Simulation summary

* Cs2F6Te in Fm-3m: HSE06 hybrid DFT theoretical least direct gap 5.54 eV
* barium metatantalate (BaTa2O6) in Pbam: DFT (PBE) theoretical least direct gap 3.61 eV [measured: BaTa2O6 (tetragonal, P4/mbm): band gap = 3.8 eV]
* FeLi3O4 in I-42m: r²SCAN+U theoretical least direct gap 0.77 eV
* NaLiAl2Te4 in I4: HSEsol theoretical least direct gap 1.97 eV, density 4.42 g/cm³, energy above competing phases 51 meV/atom
* cesium nonachlorodibismuthate (Cs3Bi2Cl9) in R-3m: HSE06 hybrid DFT theoretical least direct gap 4.02 eV [measured: Cs3Bi2Cl9 (Pnma): smallest direct gap = 4.42 eV (295 K, continuum onset)]
* SrWN3 in P1: HSE06 hybrid DFT theoretical least direct gap 2.22 eV
* Cd2KScTe4 in P-3m1: r2SCAN meta-GGA theoretical least direct gap 1.59 eV
* Cl6CsInSn in P212121: HSEsol theoretical least direct gap 4.51 eV, theoretical band gap with spin-orbit coupling 4.48 eV, density 3.51 g/cm³, energy above competing phases 6 meV/atom
* lanthanum phosphate (LaPO4) in Cmcm: HSE06 hybrid DFT theoretical least direct gap 7.60 eV [measured: LaPO4 (P21/c): optical gap = 8.0 eV (host exciton creation energy near 10 K)]
* Ag2Cs4Te3 in I-4: HSE06 hybrid DFT theoretical least direct gap 2.14 eV
* Ag2BrITe4 in C2: HSE06 hybrid DFT theoretical least direct gap 1.72 eV
* Ag2F6NaRh in Fm-3m: r2SCAN meta-GGA theoretical least direct gap 1.32 eV
* Be2CuGaSe4 in I-42m: r²SCANh theoretical least direct gap 2.80 eV, density 5.01 g/cm³, energy above competing phases 26 meV/atom
* lead chloride (PbCl2) in Pca21: HSE06 hybrid DFT theoretical least direct gap 4.38 eV [measured: PbCl2 (Pnma): band gap = 4.86 eV (probably a direct gap, at an unstated temperature, from optical spectra, on microcrystals embedded in NaCl)]
* chalcocyanite (copper sulfate): r2SCAN meta-GGA theoretical least direct gap 1.28 eV
* CrWF6 in R3: r²SCAN+U theoretical least direct gap 3.47 eV
* AgLi2NbO4 in I-42m: HSE06 hybrid DFT theoretical least direct gap 4.36 eV
* BiClO2Sr in Cmmm: r²SCAN+rVV10 theoretical least direct gap 3.26 eV [measured: BiClO2Sr (Cmcm): band gap = 3.5 eV (powder)]
* F2Na in Immm: HSE06 hybrid DFT theoretical least direct gap 3.64 eV
* LiClO4 in P-43m: HSE06 hybrid DFT theoretical least direct gap 8.51 eV, density 2.55 g/cm³, energy above competing phases 208 meV/atom [measured: LiClO4 (Pnma): density = 2.4284 g/cm³ (298 K)]
* CaO6Y2Zr in R3: HSE06 hybrid DFT theoretical least direct gap 6.45 eV
* Co2HNaO4 in P-3m1: HSE06 hybrid DFT theoretical least direct gap 4.19 eV
* ScAl3C3 in P63/mmc: r²SCAN+rVV10 theoretical least direct gap 1.71 eV
* CdMg4S5 in C2/m: HSEsol theoretical least direct gap 3.16 eV, density 3.46 g/cm³, energy above competing phases 32 meV/atom